First-principles data

Q: What does r2SCAN give for Ag2AuIn (space group No. 160) (on the lattice of Ag2ZnIn) (remark: doubtful)?
A: The Fermi-surface average of v_F is 10.59 10⁵ m/s.

Task: estimate the PBEsol result for Ti4PAsBiSb (space group P2/m) (+1.5% biaxial strain in the (001) plane) (remark: without LO-TO splitting).
Answer: top zone-centre optical mode 441 cm⁻¹

Task: estimate the DD-RSH-CAM result for Cd3Zn4S6Se (space group No. 160).
Answer: calculated bandgap 2.8 eV

Task: estimate the PET-OMat-S (machine-learned potential) result for W2Nb4C5Si (space group No. 156).
Answer: wavenumber of the lowest-lying optical phonon at the Brillouin zone centre (negative if imaginary) 57.18 cm⁻¹

Q: What does HSE06 give for ordered ZnSe0.4Te0.6 (space group No. 119)?
A: The calculated bandgap is 2.0 eV.

Q: What does PBEsol give for TiIrGe (space group No. 194)?
A: The wavenumber of the lowest-lying optical phonon at the Brillouin zone centre (negative if imaginary) is 87.39 cm⁻¹, the basal-plane resistivity due to electron-phonon scattering at 300 K is 35.64 μΩ-cm, the e-ph resistivity at 300 K (I ∥ c) is 10.07 μΩ-cm, the electron-phonon interaction constant lambda is 0.552 and the mean free path of electrons at 300 K is 4.797 nm.
Measurements on TiIrGe (Pnma) find an electron–phonon coupling constant of 0.48 (polycrystal, by McMillan's formula, McMillan formula from Tc and Debye temperature).

Task: estimate the BLYP result for Nb2Mn3Ge (space group No. 166).
Answer: net magnetic moment μ 0.5 μB per atom

Q: What does rVV10 give for Sn6SiS8 (space group No. 216)?
A: The compression modulus is 14 GPa.